Formula  Symmetry  Case  Theory  Calculated energy gap [eV]  expt.
BeGeN2  I-42d  (100)-plane biaxial strain: -0.8%  DSH  5.00  unstrained BeGeN2 (Pmc21): band gap 4.9 eV (powder, diffuse reflectance)
CsF2H4Na5  Cmmm  -  HISS  4.64  -